How well do first-principles methods describe Cs2SrP2O7 (C2/c)?

Volume. Calculations give 17.38 Å³/atom with r²SCAN and 17 Å³/atom with r2SCAN+rVV10. Experiment gives 17.33 Å³/atom (diffraction).